Computed values

CdPb₃ [Pm-3m]
functional: r2SCAN meta-GGA
mean atomic volume: 29 Å³/atom

CsCl-type AgBr, compare: structure
functional: RPBE
V_RPBE: 25.11 Å³/atom
RPBE formation energy: -0.127 eV per atom
measured: AgBr (Fm-3m): volume 24.04 Å³/atom (diffraction), formation enthalpy -100.4 kJ/mol (298.15 K)

KTa3O5F6 [P-6]
functional: r2SCAN meta-GGA
crystal density: 5.02 g/cm^3
cohesive energy: 6.25 eV per atom

Mg₃TiCO₃ [P4/mmm]
functional: HSE06 hybrid DFT
magnetization M: 0.0 μB per atom

CaAgTeF [P4/nmm]
functional: HSE06 hybrid DFT
computed E_g (direct): 2.25 eV

Ca₅TlGe₂ [I4/mcm]
functional: r2SCAN meta-GGA
crystal density: 3.92 g/cm^3
cohesive energy: 3.18 eV per atom

RbAg₂TaSe₄ [Ama2]
functional: HSE06 hybrid DFT
computed E_g (direct): 2.53 eV
bandgap calculated with spin–orbit coupling (SOC): 2.49 eV

CdSiAs₂ [P-42c]
functional: HSE06 hybrid DFT
computed band gap E_g: 0.5 eV
measured: CdSiAs2 (I-42d): band gap 1.55 eV

NaAl(CN₂)₂ [C2/m]
functional: r2SCAN+rVV10
magnetization M: 0.0 μB per atom

NbNiSi [Pnma]
functional: r2SCAN meta-GGA
elastic shear modulus: 104 GPa
Young's modulus E: 270 GPa

CuAuS [Cmcm]
functional: HSE06 hybrid DFT
static relative permittivity: 9

LiCoBeAl [P4mm]
functional: DFT (PBEsol)
logarithmic average phonon frequency ω_log: 29.0 meV
λ⟨ω²⟩: 305 meV²

Zr2Tc3Mn [R-3m]
functional: r2SCAN meta-GGA
maximum local moment m_max: 3.35 Bohr magnetons
net magnetization: 0.39 T
magnitude of the spin polarisation of the Fermi-level density of states: 2 %
energy of the lowest non-ferromagnetic order relative to the ferromagnetic state: 35 meV per magnetic atom

LaRh₂B₂ [I4/mmm]
functional: DFT (PBEsol)
resistivity ρ at 300 K: 19 micro-ohm cm

NaScTi₂O₆ [P2₁/m]
functional: HSE06 hybrid DFT
computed band gap E_g: 4.3 eV

TaRu₃H [Pm-3m]
functional: r2SCAN meta-GGA
computed band gap E_g: 0.0 eV

CaLaO(BO₃) [P-62m]
functional: r2SCAN meta-GGA
E_form: -3.3 eV per atom

CuI7 [P1]
functional: a switching path (energies and Berry phases in r2SCAN+rVV10)
intrinsic coercive field: 3.8 MV/cm

Cs₃Pb₂I₂Br₅ [I4/mmm]
functional: r2SCAN+rVV10
computed band gap E_g: 2.2 eV

SrSeO₃ [P2₁/m]
functional: r2SCAN+rVV10
static relative permittivity: 10

SrAs [P-6m2]
functional: r2SCAN+rVV10
mean atomic volume: 31 Å³/atom

FeGeS [P2₁/c]
functional: r2SCAN meta-GGA
crystal density: 6.35 g/cm^3
energy relative to competing phases: 185 meV/atom
cohesive energy: 4.01 eV per atom

KB₃N₃F [P-6], wavelength: 1550
functional: at 1550 nm, r2SCAN carried to HSE06's gap by Miller's rule
maximum phase-matched d_eff at 1550 nm: 5.76 pm/V
phase-matched figure of merit d_eff²/n³ at 1550 nm: 6.554 pm²/V²
Kurtz–Perry effective NLO coefficient d_KP at a fundamental wavelength of 1550 nm: 4.22 pm/V
maximum SHG coefficient d for all-parallel polarizations at 1550 nm: 6.11 pm/V

NaMnBi [Cmcm]
functional: r2SCAN+rVV10
magnetization M: 0.0 μB per atom

W2BeB2 [Immm]
functional: r2SCAN meta-GGA
computed band gap E_g: 0.0 eV

Ca₂AcAsO₆ [R3]
functional: DFT (PBEsol)
mean atomic volume: 13 Å³/atom

Ba₃PtTe₂ [Immm]
functional: r2SCAN+rVV10
lowest optical phonon frequency: 30 cm-1
wavenumber of the highest vibrational mode at the Brillouin zone center with TO–LO splitting: 143 cm-1

K₂Ag₃BH₄ [P3]
functional: r2SCAN meta-GGA
crystal density: 3.57 g/cm^3
energy relative to competing phases: 40 meV/atom
cohesive energy: 2.82 eV per atom
DOS at the Fermi level: 0.15 per eV per atom

C40 VSi₂
functional: r2SCAN meta-GGA
remark: the magnetic order is undecided
magnetization M: 0.1 μB per atom

CaPaPt₄ [I4mm]
functional: r2SCAN meta-GGA
magnetization M: 0.0 μB per atom

LiIn3 [I4/mmm]
functional: r2SCAN meta-GGA
crystal density: 6.34 g/cm^3
energy relative to competing phases: 12 meV/atom
cohesive energy: 2.39 eV per atom
DOS at the Fermi level: 0.33 per eV per atom

Cs₂TlBiBr₆ [P2₁/c], temperature: 300, bands: hse06, carriers: holes, doping: 19
functional: strained cells' levels (r2SCAN, without spin-orbit coupling)
deformation potential E_def of the valence band: 3.2 eV